Calculated properties

Task: estimate the HSE06 result for KIn5S8 [C2/m].
Answer: computed minimum vertical gap between the valence and conduction bands 2.41 eV and bandgap calculated with spin–orbit coupling (SOC) 2.32 eV

Task: estimate the r2SCAN result for GdIn3O6 [Ia-3] (remark: the magnetic order is undecided).
Answer: maximum atomic magnetic moment μ_max 6.85 μB, magnetisation μ0M 0.59 T and E(lowest non-FM order) − E(FM) 0.0 meV per magnetic atom

Task: estimate the HSE06 result for Ag2O [Fd-3m].
Answer: volume 36 A^3/atom
Measurements on Ag2O (Pn-3m) find a volume of 17.50 Å³/atom (diffraction).

Task: estimate the r2SCAN result for RbNbO3 [P-31c].
Answer: crystallographic density Dx 4.60 g/cm3 and E_coh per atom 5.85 eV/atom

Q: What does HSE06, with r2SCAN's spin-orbit correction give for Hg2Cd3SeS4 [I-4m2]?
A: The computed cell absorber Eg is 1.01 eV.

Task: estimate the r2SCAN+rVV10 result for FePdSnGeS4 [P21/c] (no spin).
Answer: ΔHf -0.4 eV/atom

Task: estimate the r2SCAN+rVV10 result for MgMn2Rh2P4 [P21/m].
Answer: volume 14 A^3/atom

Task: estimate the r2SCAN+rVV10 result for the (102) surface of HgZn3Se4 [I-42m].
Answer: ionization potential (IP) 5.9 eV

Task: estimate the r2SCAN result for a (211)-oriented Nb6VGe surface [Pm-3].
Answer: WF 3.9 eV

Task: estimate the r2SCAN+rVV10 result for Tl2Ba2GeSe5 [P-1].
Answer: volume 31 A^3/atom

Task: estimate the r2SCAN result for AlB3C3 [Pnma].
Answer: total magnetic moment per atom 0.0 μB per atom

Q: What does r2SCAN give for Cu2MgSiS4 [Pmn21]?
A: The total magnetic moment per atom is 0.0 μB per atom.

Task: estimate the r2SCAN result for Na4Sn2OsVO12 [P-1].
Answer: crystallographic density Dx 5.67 g/cm3, energy above the convex hull of competing phases 123 meV/atom and E_coh per atom 4.67 eV/atom

Task: estimate the r2SCAN result for Mg2Nb3W5 [Cmme].
Answer: ΔHf 0.0 eV/atom

Task: estimate the r2SCAN+U, by a search for non-collinear orders result for Mo4TcO14 [P3m1].
Answer: total magnetization from a noncollinear calculation 0.00 μB per formula unit

Task: estimate the HSEsol result for LiBaInP2 [P21/c].
Answer: computed minimum vertical gap between the valence and conduction bands 1.80 eV, bandgap calculated with spin–orbit coupling (SOC) 1.60 eV, crystallographic density Dx 4.39 g/cm3 and energy above the convex hull of competing phases -39 meV/atom

Task: estimate the r2SCAN result for a (001)-oriented Ta4C3 surface [P4122].
Answer: surface energy per unit area 2.1 J m⁻²

Q: What does r2SCAN+U+rVV10 give for Co3O2(TeO3) [P1]?
A: The crystallographic density Dx is 6.06 g/cm3 and the energy above the convex hull of competing phases is 56 meV/atom.

Q: What does r2SCAN give for Hf2MnCo [P4/mmm]?
A: The volume is 16 A^3/atom.

Task: estimate the r2SCAN result for Zn2GeO3 [C2/c].
Answer: computed band gap Eg 2.1 eV

Q: What does r2SCANh give for NaGaH4 [P21/c]?
A: The total magnetic moment per atom is 0.0 μB per atom.

Task: estimate the r2SCAN result for Mg2CoSe3 [Cmc21].
Answer: maximum atomic magnetic moment μ_max 2.39 μB, magnetisation μ0M 0.00 T and E(lowest non-FM order) − E(FM) -35 meV per magnetic atom

Task: estimate the r2SCAN result for Y5C3P [Pbam].
Answer: volume 19 A^3/atom

Task: estimate the r2SCAN result for MgBeH4 [Pnma].
Answer: ΔHf -0.2 eV/atom

Q: What does r2SCAN+rVV10 give for NaHgAs [P63mc]?
A: The elastic shear modulus is 25 GPa and the Young's modulus is 63 GPa.

Q: What does r2SCAN+rVV10 give for ZnCr2ZrSe6 [P2/m] (remark: the magnetic order is undecided)?
A: The total magnetic moment per atom is 0.6 μB per atom.

Task: estimate the r2SCAN+rVV10 result for Ag3SbO3 [R3c].
Answer: crystallographic density Dx 8.03 g/cm3, energy above the convex hull of competing phases 204 meV/atom and E_coh per atom 3.63 eV/atom

Q: What does HSE06 give for MnAl2O5 [Cc]?
A: The ΔHf is -2.6 eV/atom.

Q: What does r2SCAN+U give for Sr4Co3RuO12 [I41/a]?
A: The crystallographic density Dx is 5.76 g/cm3, the energy above the convex hull of competing phases is 29 meV/atom and the DOS(EF) is 0.24 per eV per atom.

Q: What does r2SCAN give for a (112)-oriented Mn2MoO5 surface [I41/amd]?
A: The surface energy per unit area is 0.6 J m⁻².

Task: estimate the r2SCAN result for a (0001)-oriented LaCoSi2 surface [R-3m] (no spin).
Answer: surface energy per unit area 1.5 J m⁻²

Q: What does r2SCAN give for NaCrP2S6 [Fdd2]?
A: The maximum atomic magnetic moment μ_max is 2.75 μB, the magnetisation μ0M is 0.15 T and the E(lowest non-FM order) − E(FM) is 2.1 meV per magnetic atom.